First-principles data

When Zn2KBO3Cl2 [R32] (-0.8% biaxial strain parallel to (0001)) is calculated with HSE06@PBE, the theoretical minimum vertical band gap is 6.125 eV.

We ran GGA-PBE on Cu5CrY3 [R-3] and found that its ΔHf is -0.1 eV per atom.

We ran PBE+U on Cs2Rb3Fe3O6 [I-42d] and found that its total magnetic moment per atom is 0.2 μB/atom.

We ran GGA-PBE on CaFeOS [Pmmm] and found that its density is 3.542 g/cm^3, its mean nearest-neighbor separation is 2.223 Å, its lattice constant a is 3.783 Å, its unit-cell parameter b is 3.884 Å, its lattice parameter c is 4.594 Å and its average Fe-site bond length (4 nearest neighbors) is 2.119 Å.

We ran PET-MAD-S 1.6 (machine-learned potential) on TiGeO4 [Cmmm] (remark: without LO-TO splitting) and found that its ω_max(Γ) is 810 cm-1.

When Al4HfZrC5 [R3m] is calculated with GGA-PBE, the theoretical energy gap is 0.0 eV.

We ran GGA-PBE on PdCo3Te4 [P2/m] (-3.6% biaxial strain parallel to (100)) (remark: doubtful) and found that its lattice constant a is 5.639 Å, its unit-cell parameter b is 3.827 Å, its lattice parameter c is 6.726 Å, its density is 9.080 g/cm^3, its mean nearest-neighbor separation is 2.577 Å and its d_min(Pd–first shell) is 2.705 Å.

When anti-NiAs-type niobium(III) nitride is calculated with GGA-PBEsol, the density of electronic states g(E) within roughly 0.2 eV on either side of the Fermi level is 0.207 states/eV per atom and the average Fermi velocity is 4.546 10⁵ m/s.

We ran PET-OMat-S (machine-learned potential) on CaZrGa2Si2 [Imm2] (remark: without LO-TO splitting) and found that its ω_max(Γ) is 415 cm-1.

When copper cobalt tin selenide [Fmm2] (sheared by +0.75% between the [100] and [010] axes) is calculated with PET-OMat-S (machine-learned potential), the strain energy Es is 0.065 meV atom⁻¹ and the shearing stress is 0.109 GPa.

We ran GGA-PBE on half-Heusler TiPtGe [F-43m] (+2.4% uniaxial strain along [001]) (remark: without LO-TO splitting) and found that its ω_max(Γ) is 236 cm-1.

When NaAgF2 [P3m1] is calculated with GGA-PBE, the theoretical energy gap is 0.7 eV.

We ran PET-MAD-S 1.6 (machine-learned potential) on lithium metatantalate [P21/c] and found that its lowest zone-centre optic mode frequency (negative when imaginary) is 58.00 cm-1.

When Cr4CaCoO8 [F-43m] is calculated with HSE06 hybrid DFT (remark: not the ground state), the total magnetic moment per atom is 1.1 μB/atom.

We ran DFT-LDA on GaInNAs [P3m1] and found that its ΔHf is -0.3 eV per atom.

We ran GGA-PBE on delafossite copper scandium oxide [R-3m] and found that its theoretical minimum vertical band gap is 2.245 eV. As measured, CuScO2 (R-3m) has an optical gap of 3.88 eV (3-layer polytype, powder, UV-vis absorption spectra).